Calculated properties

Task: estimate the LDA result for monoclinic MoSe$_8$V$_3$ (C2/m, no. 12) (under biaxial strain of -2.4% in the (001) plane, other dimensions fixed).
Answer: magnetization M 0.18 μB per atom

Task: estimate the PBE+D3(BJ) result for trigonal PtS$_4$Ti (P3m1, no. 156) (remark: doubtful).
Answer: c$_{44}$ 12.54 GPa and Voigt-Reuss-Hill Poisson ratio ν$_{VRH}$ 0.246

Q: What does PBEsol give for monoclinic Al$_3$As$_2$In$_3$PSb$_3$ (Cm, no. 8) (under 1.5 GPa)?
A: The mean atomic volume is 27.1 Å³ per atom.

Task: estimate the PBEsol result for tetragonal ordered Mg$_{0.5}$Zn$_{0.5}$Te (P$\bar{4}$m2, no. 115).
Answer: ε(0) 9.6

Q: What does PET-OMat-S (machine-learned potential) give for rhombohedral Al$_3$As$_8$V$_3$ (R3, no. 146)?
A: The formation energy per atom is 0.02 eV per atom.

Q: What does PBEsol give for monoclinic AlAs$_2$Ga$_2$P (Pm, no. 6)?
A: The unit cell dimension a is 6.845 Å, the lattice constant b is 3.959 Å, the length of lattice vector c is 9.692 Å, the calculated density is 4.391 g/cm^3, the ⟨d$_{NN}$⟩ is 2.403 Å and the lattice angle β of the conventional cell is 90.07 °.

Task: estimate the PET-OMAD-S (machine-learned potential) result for orthorhombic O$_5$TiW (Amm2, no. 38) (+2.4% (001) biaxial strain).
Answer: strain energy per atom 22.51 meV per atom and average in-plane stress (tensile positive) 11.09 GPa

Q: What does rigid-ion Morse (force field) give for orthorhombic ordered Ge$_{0.25}$Si$_{0.75}$O$_2$ (Cmmm, no. 65) (remark: without LO-TO splitting)?
A: The top zone-centre optical mode is 1022 cm⁻¹.

Q: What does r2SCAN give for orthorhombic BFe (Pnma, no. 62) (+2.4% uniaxial strain parallel to [010])?
A: The calculated E$_{gap}$ is 0.00 eV.
Measurements on unstrained BFe (Pnma) find a band gap of 0 eV (a metal, no gap).

Task: estimate the r2SCAN result for orthorhombic CaHf$_2$O$_5$ (Cmcm, no. 63) (+1.5% (001) biaxial strain).
Answer: calculated minimum vertical band gap 5.193 eV

Q: What does PET-OMat-S (machine-learned potential) give for Sr3MgPtO6 (R-3c) (-1.6% uniaxial strain along [1-100])?
A: The mean atomic volume is 13.8 Å³ per atom.
In experiments on unstrained Sr3MgPtO6 (R-3c), the volume is 13.56 Å³/atom (293 K, diffraction).

Q: What does PBEsol give for rhombohedral CHf$_3$N (R3m, no. 160)?
A: The formation energy per atom is -1.26 eV per atom.

Task: estimate the PBEsol result for orthorhombic Ge$_2$TaTi (Pmm2, no. 25) (+3.6% (001) biaxial strain).
Answer: first-shell Ta bond distance (max.) 3.065 Å and out-of-plane strain normal to (001) -3.729 %

Task: estimate the LDA result for Zr2Nb3N5 (R-3m) (remark: doubtful).
Answer: electronic density of states near the Fermi level (within about 0.2 eV) 0.460 states/eV per atom

Q: What does PBEsol give for trigonal Al$_3$As$_2$Sb (P3m1, no. 156) (remark: without LO-TO splitting)?
A: The top zone-centre optical mode is 368 cm⁻¹.

Q: What does PW91 give for tetragonal Al$_2$CuNi (P4/mmm, no. 123) (under biaxial strain of +3.6% in the (001) plane, other dimensions fixed) (remark: without LO-TO splitting)?
A: The top zone-centre optical mode is 324 cm⁻¹.